{"formula": "Ti2SiCrC4", "sg": "P3m1, trigonal", "case": "at the lattice parameters of Ti2SiMoC4", "xc": "PBEsol", "net spin moment [Bohr magnetons per atom]": 0.23}
{"formula": "InSH", "sg": "Pm, monoclinic", "case": "+2% [001] uniaxial strain", "xc": "HSE06+D3", "longest S bond length in the first coordination shell [Å]": 2.526, "mean transverse normal strain [%]": -0.415}
{"formula": "W2RuCo5", "sg": "Amm2", "case": "+1.5% uniaxial strain along [010]", "xc": "PBEsol", "calculated bandgap energy [eV]": 0.00}
{"formula": "Rb3K2LiP2", "sg": "R-3m", "xc": "PET-OMat-S+D3(BJ) (machine-learned potential)", "C11 [GPa]": 31.61, "C12 [GPa]": 15.40, "C13 [GPa]": 2.89, "C33 [GPa]": 32.08, "C44 [GPa]": 2.93}
{"formula": "TaNb6WC4", "sg": "P3m1, trigonal", "case": "+1% (0001) biaxial strain, out-of-plane dimension fixed", "xc": "r²SCAN-L", "electronic density of states near the Fermi level (within about 0.4 eV) [states/eV per atom]": 0.426}
{"formula": "SiN2", "sg": "Pa-3, cubic", "case": "-1.2% (001) biaxial strain", "xc": "HSE06", "V/N [A^3/atom]": 7.1}
{"formula": "AgCu2GaTe4", "sg": "I-42m", "case": "+1% biaxial strain in the (001) plane", "xc": "HSE06", "calculated bandgap energy [eV]": 0.00}
{"formula": "TlNiInF6", "sg": "P312, trigonal", "xc": "TPSS", "remark": "doubtful: it includes the strain energy of another functional's geometry", "E_form [eV/atom]": -2.10}
{"formula": "Zr3TiO8", "sg": "I-42m, tetragonal", "case": "+0.8% (001) biaxial strain", "xc": "HSE06", "remark": "doubtful", "directional harmonic mean hole mass ⟨1/mh*⟩⁻¹ [m0]": 1.659}
{"formula": "CrFe5Al2", "sg": "I4/mmm, tetragonal", "case": "-2.4% [001] uniaxial strain", "xc": "MS1", "net spin moment [Bohr magnetons per atom]": 0.54}
{"formula": "CoPtRu2Al4", "sg": "P4mm", "xc": "r²SCAN", "remark": "without LO-TO splitting", "highest phonon wavenumber at q = 0 (without LO–TO splitting) [1/cm]": 394}
{"formula": "KRb5Au2Br4", "sg": "C2/m", "xc": "HSE06", "ΘD (elastic) [K]": 119.8}
{"formula": "Mg3Zn3Se5Te", "sg": "P3m1", "xc": "r²SCAN", "electron band mass [m0]": 0.17}
{"formula": "PoCl2", "sg": "P4/mmm", "case": "started as P4/mmm", "xc": "PBEsol+SOC", "V/N [A^3/atom]": 28.3, "measured": "PoCl2 (Pmmm): volume 23.77 Å³/atom (diffraction)"}
{"formula": "Cs2AgBiCl6 double perovskite", "case": "-1.5% (001) biaxial strain", "xc": "SevenNet-0 (machine-learned potential)", "V/N [A^3/atom]": 32.7, "measured": "unstrained Cs2AgBiCl6 (Fm-3m): volume 31.43 Å³/atom (293 K, diffraction)"}
{"formula": "Au2ScAsSe4", "sg": "I-4", "xc": "HSE06", "calculated bandgap energy [eV]": 1.22}